{"compound": "ThCr2Si2-type Rh2SrAs2", "system": "(101) surface, film thickness 15.2 Å", "method": "r2SCAN meta-GGA", "computed Eg [eV]": 0.0}
{"compound": "trigonal GaAlSi2O6", "space_group": "P31m", "method": "vdW-DF2", "remark": "doubtful: it includes the strain energy of another functional's geometry", "GaSiO3–AlSiO3 mixing energy (P-31m endmembers as reference) [meV atom⁻¹]": -25.94}
{"compound": "trigonal Ti2TaC2Si", "space_group": "P-3m1", "system": "neutral boron interstitial defect (B_i), supercell size: 48 atoms", "method": "DFT-LDA", "N(E) within ~0.4 eV of EF [states/eV per atom]": 0.324}
{"compound": "monoclinic CdZnCs4Sb2H2", "space_group": "Pm", "method": "PET-OMat-S (machine-learned potential)", "vt (polycrystal) [km s⁻¹]": 1.220, "Debye temperature from elastic constants [K]": 119.5}
{"compound": "monoclinic Zr4Hf3N7", "space_group": "C2/m", "system": "neutral carbon interstitial defect (C_i), supercell size: 42 atoms", "method": "r2SCAN meta-GGA", "N(E) within ~0.4 eV of EF [states/eV per atom]": 0.287}
{"compound": "tetragonal Ga3NiSr", "space_group": "I4mm", "system": "neutral boron interstitial defect (B_i), supercell size: 25 atoms", "method": "WC", "N(E) within ~0.4 eV of EF [states/eV per atom]": 0.434}
{"compound": "cubic perovskite CaRbH3", "method": "r2SCAN-L", "volume per atom [Å³/atom]": 18, "experiment": "volume = 18.80 Å³/atom (diffraction)"}
{"compound": "LaNi6Cu6", "space_group": "C2/m", "system": "neutral Cu vacancy (site 3 of 3), 26-atom cell", "method": "DFT-LDA", "N(E) within ~0.4 eV of EF [states/eV per atom]": 0.880}
{"compound": "tetragonal Nb4N5", "space_group": "I4/m", "system": "tin incorporated on the niobium sublattice (Sn_Nb), 1 in every 16 substituted", "method": "r2SCAN meta-GGA", "N(E) within ~0.4 eV of EF [states/eV per atom]": 0.202}
{"compound": "monoclinic Al2Ga3P4Sb", "space_group": "Cm", "system": "(010) surface, film thickness 5.9 Å", "method": "HSE06 hybrid DFT", "EA [eV]": 4.8}
{"compound": "Nb2W2Mo", "space_group": "Fmm2", "system": "(110) surface, 9.1 Å film", "method": "r2SCAN meta-GGA", "avg. NN distance rNN [angstrom]": 2.633, "film thickness t from the outermost nuclear positions [angstrom]": 7.763, "minimum interatomic distance [angstrom]": 2.497}
{"compound": "Y5AuTe4", "space_group": "I4/m", "system": "(001) surface, 6.1 Å film", "method": "r2SCAN meta-GGA", "avg. NN distance rNN [angstrom]": 2.954, "film thickness t from the outermost nuclear positions [angstrom]": 3.672, "minimum interatomic distance [angstrom]": 2.673}
{"compound": "monoclinic Cr2W6V3", "space_group": "C2/m", "system": "(110) surface, film thickness 12.7 Å", "method": "r2SCAN+rVV10", "electron work function [eV]": 4.7}
{"compound": "rhombohedral Sn3Au2", "space_group": "R-3c", "system": "silver incorporated on the gold sublattice (Ag_Au), 1 in every 12 substituted", "method": "r2SCAN meta-GGA", "cell length a [angstrom]": 7.296, "c lattice constant [angstrom]": 16.27, "avg. dopant–NN distance (7 neighbors) [angstrom]": 2.820, "relative change in mean atomic volume [%]": 0.088}
{"compound": "CdHg2Zn2Te5", "space_group": "R3m", "system": "(010) surface, 6.7 Å film", "method": "mBEEF", "valence band maximum below the vacuum level [eV]": 5.5}
{"compound": "monoclinic Nb2TiZnO8", "space_group": "P2", "system": "neutral titanium-on-niobium antisite (Ti_Nb) (4-fold site), supercell size: 24 atoms, reference: pure elements", "method": "HSE06 hybrid DFT", "remark": "doubtful: it includes the strain energy of another functional's geometry", "formation energy [eV]": 2.0}
{"compound": "monoclinic Al5Mo", "space_group": "C2/c", "system": "gold incorporated on the aluminum sublattice (Au_Al) (next to 10 Al and 2 Mo), 1 in every 30 substituted", "method": "SevenNet-l3i5 (machine-learned potential)", "substitutional energy [eV]": -0.1}
{"compound": "Zr3GeSi", "space_group": "C2/m", "method": "r2SCAN meta-GGA", "N(E) within ~0.4 eV of EF [states/eV per atom]": 0.683}
{"compound": "Mg3Cd3S5Se", "space_group": "Pm", "system": "Ag substituting for Mg (site 3 of 3), 1 in 6", "method": "r2SCAN meta-GGA", "remark": "doubtful: the moment doesn't fit the electron count, so bands are partly filled on this k-mesh", "computed largest eigenvalue gap in the neighborhood of the Fermi level [eV]": 1.994, "computed energy gap between occupied and unoccupied states [eV]": 0.000}
{"compound": "orthorhombic InZrSb2", "space_group": "Amm2", "system": "(010) surface, film thickness 7.9 Å", "method": "SCAN+rVV10", "N(E) within ~0.2 eV of EF [states/eV per atom]": 0.405}
{"compound": "InSbO3", "space_group": "R3m", "method": "r2SCAN meta-GGA", "remark": "doubtful: it includes the strain energy of another functional's geometry", "formation energy per atom [eV per atom]": -1.6}
{"compound": "hexagonal AlCrZrC", "space_group": "P-6m2", "system": "(11-20) surface, film thickness 6.1 Å", "method": "HSE06 hybrid DFT", "N(E) within ~0.2 eV of EF [states/eV per atom]": 0.289, "degree of spin polarisation around EF [%]": -9.65, "highest spin magnetic moment among all atomic sites [μB]": 2.499}
{"compound": "Hf2PdSi2", "space_group": "Immm", "method": "DFT-LDA", "remark": "doubtful: it includes the strain energy of another functional's geometry", "formation energy per atom [eV per atom]": -0.9}
{"compound": "monoclinic CsBC4N4", "space_group": "C2/c", "system": "cadmium incorporated on the boron sublattice (Cd_B), 1 in every 4 substituted", "method": "HSE06 hybrid DFT", "remark": "doubtful: the cell isn't fully relaxed", "substitutional energy [eV]": 5.6}
{"compound": "orthorhombic Y3C", "space_group": "Immm", "system": "calcium incorporated on the yttrium sublattice (Ca_Y) (site 1 of 2), 1 in every 27 substituted", "method": "r2SCAN meta-GGA", "cell length a [angstrom]": 3.610, "b-axis lattice constant [angstrom]": 5.043, "c lattice constant [angstrom]": 11.41, "avg. dopant–NN distance (2 neighbors) [angstrom]": 2.638, "relative change in mean atomic volume [%]": 0.387}
{"compound": "tetragonal Ta2NiO6", "space_group": "P4_2/mnm", "system": "copper incorporated on the nickel sublattice (Cu_Ni), 1 in every 4 substituted", "method": "r2SCAN+rVV10", "M_tot per cell [μB]": 7, "highest spin magnetic moment among all atomic sites [μB]": 1.687}
{"compound": "rhombohedral Mg3CaC4O12", "space_group": "R32", "system": "sulfur incorporated on the oxygen sublattice (S_O) (site 2 of 3), 1 in every 24 substituted", "method": "DFT-LDA", "remark": "doubtful: it includes the strain energy of another functional's geometry", "substitutional energy [eV]": 4.7}
{"compound": "monoclinic WSnS3Se", "space_group": "C2/m", "method": "r2SCAN+D3(BJ)", "cell length a [angstrom]": 24.85, "b-axis lattice constant [angstrom]": 3.395, "c lattice constant [angstrom]": 6.346, "crystal density [g/cm3]": 6.105, "avg. NN distance rNN [angstrom]": 2.456, "conventional unit cell angle β [deg]": 103.9}
{"compound": "Co2Se3", "system": "slab cut parallel to the (0001) plane, approximately 10 Å thick, with Cr on the outermost Co sites", "method": "DFT (PBEsol)", "remark": "doubtful: the cells may differ in a second way, such as a distortion that only some of them made, so their differences needn't come from the stated change", "electron work function [eV]": 5.2}
{"compound": "trigonal Zn2RbCsP2", "space_group": "P-3m1", "system": "(11-20) surface, film thickness 4.1 Å", "method": "r2SCAN meta-GGA", "surface energy per unit area [J m-2]": 0.4}
{"compound": "wolframite NbInO4", "system": "silver incorporated on the indium sublattice (Ag_In), 1 in every 4 substituted", "method": "WC", "computed largest eigenvalue gap in the neighborhood of the Fermi level [eV]": 2.111, "computed energy gap between occupied and unoccupied states [eV]": 0.000}
{"compound": "rhombohedral ZnNiBe6", "space_group": "R-3m", "system": "(11-20) surface, film thickness 3.7 Å", "method": "HSE06 hybrid DFT", "electron work function [eV]": 5.0}